With PET-OMat-S (machine-learned potential), we obtain for Ga₂Cr₃Mo₃ [No. 155] an elastic constant C44 of 105.8 GPa, a ν_VRH of 0.302, a longitudinal wave velocity of the polycrystalline aggregate of 6.276 km/s, a transverse sound velocity vt of the polycrystalline aggregate of 3.341 km/s and an elastic-constant Debye temperature TD of 464.0 K.
Calculations on Hf6BSn2 [P-62m] with PET-OMat-S (machine-learned potential) yield an elastic constant C44 of 83.71 GPa.
Calculations on beta-Mg₃As₂ with SevenNet-l3i5+D3(BJ) (machine-learned potential) yield an elastic constant C44 of 28.61 GPa, a ν_VRH of 0.325, a longitudinal wave velocity of the polycrystalline aggregate of 5.038 km/s, a transverse sound velocity vt of the polycrystalline aggregate of 2.566 km/s and an elastic-constant Debye temperature TD of 312.5 K.
When Mn (A12, I-43m) is measured, the transverse speed of sound is 3280 m/s, or 3.28 km/s. When Mn (I-43m) is measured, the Poisson's ratio is 0.24 (polycrystal, derived from measured elastic moduli). When Mn (phase not stated) is measured, the Debye temperature is 410 K (calorimetric, low temperature). When Mn (α, I-43m) is measured, the longitudinal speed of sound is 5560 m/s (293 K). Calculations on Mn [No. 225] with rev-vdW-DF2 yield an elastic constant C44 of 173.2 GPa, a ν_VRH of 0.308, a longitudinal wave velocity of the polycrystalline aggregate of 7.301 km/s, a transverse sound velocity vt of the polycrystalline aggregate of 3.845 km/s and an elastic-constant Debye temperature TD of 581.0 K.
Experiment gives TiN (Fm-3m) a C44 of 163 GPa (cubic), a Poisson's ratio of 0.22 (ceramic), a longitudinal speed of sound of 9.4 km/s (Brillouin scattering), a transverse speed of sound of 5.72 km/s (Brillouin scattering) and a Debye temperature of 636 K (rock-salt (B1)). Calculations on TiN with LDA yield an elastic constant C44 of 177.3 GPa, a ν_VRH of 0.228, a longitudinal wave velocity of the polycrystalline aggregate of 10.33 km/s, a transverse sound velocity vt of the polycrystalline aggregate of 6.129 km/s and an elastic-constant Debye temperature TD of 967.7 K.
Calculations on ordered Mg₀.₂₅Cd₀.₂₅Zn₀.₅O [No. 156] (ordered, space group P3m1, 30% unlike pairs) with MACE-MPA-0 (machine-learned potential) yield an elastic constant C44 of 25.74 GPa, a highest Γ-point phonon frequency of the simulation cell of 552.2 1/cm and an energy difference ΔE with respect to the P3m1 arrangement having 20% dissimilar-atom pairs of -2.089 meV atom⁻¹.
With MACE-MPA-0+D3(BJ) (machine-learned potential), we obtain for PbZrCa₂O₆ [No. 123] an elastic constant C44 of 45.55 GPa, a ν_VRH of 0.304, a longitudinal wave velocity of the polycrystalline aggregate of 6.572 km/s, a transverse sound velocity vt of the polycrystalline aggregate of 3.486 km/s and an elastic-constant Debye temperature TD of 474.5 K.
In the lab, unstrained ZrN (Fm-3m) shows a C44 of 138 GPa (295 K, neutron scattering), a Poisson's ratio of 0.22 (sound velocity) and a Debye temperature of 515 K (calorimetric). Calculations on ZrN [No. 225] (using the InN cell parameters) with PBE yield an elastic constant C44 of 110.9 GPa, a ν_VRH of 0.222, a longitudinal wave velocity of the polycrystalline aggregate of 7.183 km/s, a transverse sound velocity vt of the polycrystalline aggregate of 4.293 km/s and an elastic-constant Debye temperature TD of 600.8 K.
With PET-MAD-S 1.6 (machine-learned potential), we obtain for YAl4N5 [R-3m] an elastic constant C44 of 150.0 GPa, a ν_VRH of 0.219, a longitudinal wave velocity of the polycrystalline aggregate of 9.559 km/s, a transverse sound velocity vt of the polycrystalline aggregate of 5.734 km/s and an elastic-constant Debye temperature TD of 892.2 K.
Calculations on AlTiBi₂O₆ [No. 146] with MACE-MPA-0 (machine-learned potential) yield an elastic constant C44 of 39.99 GPa, a ν_VRH of 0.334, a longitudinal wave velocity of the polycrystalline aggregate of 4.589 km/s, a transverse sound velocity vt of the polycrystalline aggregate of 2.291 km/s and an elastic-constant Debye temperature TD of 333.7 K.
In experiments on Au (Fm-3m), the C44 is 42 GPa (fcc, 298 K), the Poisson's ratio is 0.42 (hard drawn), the longitudinal speed of sound is 3.24 km/s (polycrystal, 295 K), the transverse speed of sound is 1200 m/s, or 1.2 km/s (293 K, hard-drawn) and the Debye temperature is 165 K (low-temperature value). With PBE, we obtain for Au an elastic constant C44 of 30.19 GPa, a ν_VRH of 0.432, a longitudinal wave velocity of the polycrystalline aggregate of 3.083 km/s, a transverse sound velocity vt of the polycrystalline aggregate of 1.064 km/s and an elastic-constant Debye temperature TD of 137.8 K.
Calculations on Ti3Ge2Si [P63/mmc] with PET-OMAD-S (machine-learned potential) yield an elastic constant C44 of 99.47 GPa.